| formula | space group | method | volume [Å³ per atom] | observed |
|---|---|---|---|---|
| monoclinic K₂ZrGe₂O₇ | C2/c, No. 15 | DFT (LDA) | 13.8 | volume = 14.42 Å³/atom (diffraction) |